crystal; symmetry; case; theory; result; experiment
Cs2SiSe3; #12; As dopant on a Se site; the study of a defect (r²SCAN+rVV10, against HSE06's band edges); defect formation energy at mid-gap under the most favorable growth conditions 0.56 eV; -
Cd2PdF6; #64; -; r²SCAN+rVV10; net magnetization 0.00 μB/atom; -
Ca2AgGa (001); #38; -; RPBE; energy of nitrogen adsorption with the revised Perdew–Burke–Ernzerhof (RPBE) functional -0.72 eV; -
L12 Hf3Al; -; -; DFT-PBE; "crystal density 11.44 g/cm³; crystal binding energy relative to isolated atoms 5.90 eV atom⁻¹; N(E_F) 0.82 per eV per atom"; -
Sr2CuO2Cl; #166; -; r²SCAN+rVV10; "crystal density 4.05 g/cm³; ΔE vs. competing phases 30 meV/atom; crystal binding energy relative to isolated atoms 4.92 eV atom⁻¹"; -
spinel CdIn2O4; Fd-3m; -; hybrid DFT (HSE06); calculated electronic band gap 2.53 eV; -
LaSiI; #164; -; r²SCAN+rVV10; E_form -1.28 eV atom⁻¹; -
PON; #24; -; DFT-PBEsol; crystal density 2.68 g/cm³; -
NaNiSi; #129; -; r²SCAN+rVV10; net magnetization 0.00 μB/atom; -
BiPO4; #60; -; DFT (r2SCAN); calculated electronic band gap 3.81 eV; BiPO4 (P21/c): band gap 3.92 eV (powder, diffuse reflectance)
Tl-1201 (TlSr2CuO5); #123; neutral O vacancy, O-rich; DFT (r2SCAN); energy of formation -0.19 eV; -
Ca2(O2)Cl2; #12; -; hybrid DFT (HSE06); calculated electronic band gap 5.59 eV; -
Rb2NiF6; #225; -; DFT (r2SCAN); calculated minimum vertical gap between the valence and conduction bands 2.60 eV; -
YNiSi; #129; -; DFT (r2SCAN); E_form -0.81 eV atom⁻¹; -
SiO2: α-quartz with 2 F and 2 H added, and 1 O removed, in charge state +2, structure 5c7cfb; -; -; PBEsol; E_rel (start = 0) -0.76 eV; -
H in Rh with 2 ppm Pd at 150 °C; -; -; PBE with harmonic transition-state theory and trapping; "log10 of the apparent diffusion coefficient in m²/s -12.08; decimal logarithm of the permeability coefficient Φ in mol s⁻¹ m⁻¹ Pa^(−½) -15.06"; -